Crystal, Symmetry, System, Functional, Remark, Result, experiment
Cu2UF6, P321, -, DFT-PBEsol, -, maximum site-projected spin moment 1.781 Bohr magnetons, -
Li2InNiF8, Cmmm, at 9 GPa, DFT-HSE06, -, maximum site-projected spin moment 0.884 Bohr magnetons, -
Mo3InO9, P6mm, +3.6% uniaxial strain along [0001], DFT-HSE06, -, maximum site-projected spin moment 0.357 Bohr magnetons, -
Ti2Ag2CoCuAl2, P-4m2, -, PBEsol+SOC, doubtful, maximum site-projected spin moment 0.387 Bohr magnetons, -
CuCr4AlSe8, F-43m, +1% uniaxial strain along [110], DFT (LDA), -, maximum site-projected spin moment 3.260 Bohr magnetons, -
MnTi2Se4, C2/m, spins parallel, DFT-HSE06, -, maximum site-projected spin moment 4.280 Bohr magnetons, -
Ca3CoO, Pm-3m, spins parallel, DFT (LDA), -, maximum site-projected spin moment 1.128 Bohr magnetons, -
MoTiSe4, C2/m, on the lattice of HfTiSe4, DFT-HSE06, -, maximum site-projected spin moment 1.832 Bohr magnetons, -
YbFe2O4, C2/m, -, DFT-r2SCAN, 4f moments left out, maximum site-projected spin moment 3.933 Bohr magnetons, -
Na2Ni2TeO6, C2/m, -, DFT-r2SCAN, -, maximum site-projected spin moment 1.660 Bohr magnetons, -
LaV2O6, C2/m, +1.5% biaxial strain in the (010) plane, DFT-HSE06, -, maximum site-projected spin moment 0.576 Bohr magnetons, -
GdVO4, I41/amd, +0.75% biaxial strain in the (100) plane, DFT-HSE06, -, maximum site-projected spin moment 6.844 Bohr magnetons, -
cubic perovskite SrFeO3, -, spins up-up-down, DFT-r2SCAN, -, maximum site-projected spin moment 3.177 Bohr magnetons; energy relative to the FM-initialized state 242.9 meV per Fe atom, "SrFeO3 (cubic perovskite, Pm-3m): ordered moment = 2.96 μB (single crystal, for Fe, 2 K, single-crystal neutron diffraction)"
Rb2CoF6, Fm-3m, "-3.6% uniaxial strain along [001], other dimensions held", r²SCAN+rVV10, -, maximum site-projected spin moment 3.460 Bohr magnetons; strain energy E_s 2.458 meV atom⁻¹; axial stress under uniaxial loading (tensile positive) -1.389 GPa, -
Rb2PuO2Cl4, C2/m, +1.6% biaxial strain in the (001) plane, DFT-r2SCAN, -, maximum site-projected spin moment 1.621 Bohr magnetons; strain energy E_s 1.059 meV atom⁻¹; mean in-plane stress (negative in compression) 0.378 GPa, -
Na3CrCl6, P-31c, -, PBE0, -, maximum site-projected spin moment 2.964 Bohr magnetons, -